Calculated properties

Task: estimate the HSE06 hybrid DFT result for Mg$_{4}$CoFe$_{10}$O$_{20}$ in #88.
Answer: average volume per atom 10.7 Å^3/atom

Task: estimate the r2SCAN meta-GGA result for Au$_{2}$RuO$_{5}$ in #47.
Answer: average volume per atom 13.9 Å^3/atom

Q: What does a photovoltaic cell's simulation (drift-diffusion, with HSE06's gap and AMSET on r2SCAN's bands) give for chalcopyrite magnesium silicon arsenide in #122 (light: lamp, lifetime: 1, gap: HSE06, bands: semilocal)?
A: The η$_{cell}$ under lamp irradiation is 3.7 %, the PV cell open circuit voltage under lamp irradiation is 0.71 V, the short-circuit current per unit incident power under lamp illumination is 72 mA/W and the PV cell fill factor in lamplight is 72 %.

Q: What does r2SCAN+U give for Ac$_{2}$NiMnO$_{6}$ in #148?
A: The μ$_{0M}$ is 0.48 T and the energy gain of the FM state over the most stable alternative spin configuration is 42 meV per magnetic atom.

Q: What does r2SCAN meta-GGA give for CuIn$_{2}$GeO$_{6}$ in #4?
A: The crystal density is 6.68 g/cc, the ΔE vs. competing phases is 23 meV per atom and the cohesive energy (E$_{coh}$) is 4.57 eV atom⁻¹.

Task: estimate the r2SCAN meta-GGA result for Ti2B in I4/mcm.
Answer: shear modulus 98.8 GPa and E 247 GPa

Q: What does r2SCAN+U with spin-orbit coupling give for orthorhombic lanthanum chromite?
A: The angle of spin canting is 0.78 degrees and the net canted moment per magnetic ion is 0.037 Bohr magnetons.

Q: What does r2SCAN meta-GGA give for TiMn$_{2}$Rh in #129?
A: The average volume per atom is 14.7 Å^3/atom.

Q: What does r2SCAN+U give for HfTi$_{2}$O$_{5}$ in #9?
A: The formation energy is -3.39 eV atom⁻¹.

Q: What does r2SCAN+U fit to orders give for ZrV$_{2}$O$_{5}$ in #9 (transition: Néel)?
A: The Weiss constant from a fit to ordered spin states is 69 K.

Q: What does r2SCAN meta-GGA give for Y$_{2}$AgIn$_{2}$ in #12?
A: The crystal density is 6.70 g/cc, the ΔE vs. competing phases is 22 meV per atom, the cohesive energy (E$_{coh}$) is 3.72 eV atom⁻¹ and the DOS at the Fermi level is 0.52 per eV per atom.

Task: estimate the r2SCAN+DMFT at 600 K with a fixed double counting, paramagnetic result for SrV4N4 in I4/m (double counting: fixed, bands: r2scan, kelvin: 600).
Answer: band gap of the paramagnetic state from DMFT 0.0 eV, effective mass enhancement from dynamical mean-field theory 1.25, coefficient of the T-linear electronic heat capacity per formula unit in DMFT 16.7 mJ/(mol K²), largest persistent on-site moment along one axis in the paramagnetic DMFT solution 0.19 Bohr magnetons and largest instantaneous local magnetic moment along one axis from DMFT 1.75 Bohr magnetons

Task: estimate the r2SCAN meta-GGA result for the (013) surface of dihafnium silicide in #70.
Answer: WF 4.16 eV

Q: What does r2SCAN meta-GGA give for BaIn$_{2}$Ge$_{6}$As$_{2}$ in #166?
A: The shear modulus is 40 GPa and the E is 98 GPa.

Q: What does r2SCANh give for TiP2S6 in Fdd2?
A: The calculated minimum direct band gap is 2.33 eV, the crystal density is 2.12 g/cc and the ΔE vs. competing phases is -46 meV per atom.

Task: estimate the PET-MAD, harmonic, on a structure that the potential relaxed and DFT didn't result for BiGeS$_{4}$ in #12.
Answer: MLIP-predicted lowest ω$_{opt}$(Γ) (< 0 if imaginary) 21 cm⁻¹, highest zone-centre mode wavenumber from an ML force field neglecting LO/TO splitting 472 cm⁻¹, minimum phonon frequency over cell-doubling q-points with a machine-learned interatomic potential (negative values denote imaginary frequencies) -26 cm⁻¹, MLIP minimum phonon frequency ω$_{min}$ (negative if imaginary, otherwise 0) -26 cm⁻¹ and maximum phonon frequency (machine-learning potential) 482 cm⁻¹

Q: What does r2SCAN meta-GGA give for TiMnSi$_{2}$ in #55?
A: The shear modulus is 122 GPa and the E is 290 GPa.

Q: What does r2SCAN meta-GGA give for Be8Ni9Cr13Sn2O40 in P-1?
A: The total magnetic moment per atom is 0.14 μB per atom.

Task: estimate the the RPA on the bulk modulus (on r2SCAN's orbitals) result for WReC2 in P-6m2.
Answer: random phase approximation (RPA) bulk modulus B 411 GPa

Q: What does r2SCAN meta-GGA give for SrTaSO7 in P1?
A: The calculated energy band gap is 1.44 eV.

Q: What does the Hubbard-I limit (on PBEsol, with multiplets scaled to measurement) give for Cs$_{2}$ErInBr$_{6}$ in #14?
A: The valence of the f ion in the Hubbard-I limit is 3 and the Hubbard-I charge-transfer energy Δ$_{CT}$ (filled bands → f shell) is 3.5 eV.

Task: estimate the r2SCAN meta-GGA result for BeWMoN$_{4}$ in #160.
Answer: formation energy -0.66 eV atom⁻¹

Q: What does HSE06 hybrid DFT give for InPaO$_{4}$ in #15?
A: The calculated minimum direct band gap is 4.62 eV.

Task: estimate the r2SCAN meta-GGA result for V4Rh in Cmcm (no spin).
Answer: crystal density 7.72 g/cc, cohesive energy (E$_{coh}$) 5.10 eV atom⁻¹ and DOS at the Fermi level 0.441 per eV per atom

Task: estimate the r2SCAN meta-GGA result for ScGe$_{3}$Te in #164.
Answer: calculated energy band gap 0.00 eV

Q: What does r2SCAN+U give for FePdF6 in C2/c?
A: The average volume per atom is 12.6 Å^3/atom.

Task: estimate the r2SCAN+rVV10 result for Zr(CN2)2 in Pbcn.
Answer: calculated minimum direct band gap 3.04 eV

Q: What does r2SCAN meta-GGA give for Au$_{2}$TiSi in #11?
A: The formation energy is -0.36 eV atom⁻¹.

Q: What does r2SCAN+rVV10 give for ZrSe$_{4}$ in #125?
A: The formation energy is -0.92 eV atom⁻¹.

Q: What does r2SCAN meta-GGA give for the (101) surface of FeCoP in #62?
A: The surface energy γ is 1.87 J m⁻².

Q: What does r2SCAN+U give for the (010) surface of CaFe6O10 in P-1 (remark: may be polar)?
A: The surface energy γ is 1.31 J m⁻².

Q: What does r2SCAN+rVV10 give for Si$_{4}$ON$_{5}$H in #8?
A: The calculated energy band gap is 5.21 eV.